First-principles data

PbSnSTe (Pmm2) was studied in MACE-MPA-0 (machine-learned potential), where its formation enthalpy equals -0.38 eV/atom.
Within MACE-MPA-0 (machine-learned potential), In₂LaSn (No. 123) is found to have a G_VRH of 28.25 GPa, a Young's modulus (Voigt–Reuss–Hill average) of 70.98 GPa, an elastic stiffness constant C11 of 81.85 GPa, an elastic stiffness constant C12 of 39.31 GPa, an elastic stiffness constant C13 of 32.56 GPa and an elastic stiffness constant C33 of 67.59 GPa.
InLiO₂ (No. 141) (+2% uniaxial strain along [001], other dimensions held) was studied in HSE06@PBE, where its calculated band-gap energy equals 3.23 eV. When unstrained InLiO2 (tetragonal, I41/amd) is measured, the band gap is 4.0 eV (powder, UV-vis diffuse reflectance).
Mg₃O₂Se (No. 164) (on the lattice of Mg3O2S) was studied in DFT (PBE) (remark: doubtful: differences from other cells or methods may come from unequal k-meshes, smearings or other settings), where its elastic stiffness constant C44 equals 85.85 GPa, its Poisson's ratio (Hill) equals 0.282, its longitudinal wave speed cL in a polycrystal equals 7.357 km/s, its polycrystalline transverse sound velocity equals 4.052 km/s and its elastic-constant Debye temperature TD equals 584.9 K.
Within DFT (PBEsol), C₄Hf₂MoTi (No. 12) is found to have a calculated band-gap energy of 0.00 eV.
Within MACE-MPA-0 (machine-learned potential), Al₂Ni₇Pb₂ (No. 187) is found to have a G_VRH of 27.83 GPa, a Young's modulus (Voigt–Reuss–Hill average) of 77.75 GPa, an elastic stiffness constant C11 of 190.2 GPa, an elastic stiffness constant C12 of 129.5 GPa, an elastic stiffness constant C13 of 74.85 GPa and an elastic stiffness constant C33 of 199.7 GPa.
CN₅Ti₆ (No. 12) was studied in optB88-vdW, where its average DOS within approximately ±0.4 eV of the Fermi level equals 0.363 states/eV per atom.
Within GW (G0W0 from PBEsol), rhombohedral FLaO (No. 166) is found to have a calculated direct band gap of 6.877 eV.
Within revPBE, Co₂Fe₃Ni₇ (No. 115) (+2.4% biaxial strain in the (001) plane) is found to have a total magnetic moment per atom of 1.34 μB per atom.
O₂Si (No. 56) (+2% biaxial strain in the (100) plane) was studied in HSE06@PBE, where its calculated band-gap energy equals 7.41 eV. In the lab, unstrained O2Si (amorphous, fused silica) shows a band gap of 9.0 eV (298 K).
HfSTe (No. 156) (-1% uniaxial strain along [11-20]) was studied in PBE+D3(BJ), where its strain averaged over the two transverse directions equals 0.179 %.
Within MACE-MPA-0 (machine-learned potential), CsOSSc (No. 25) is found to have an atomic volume of 27.9 A^3/atom.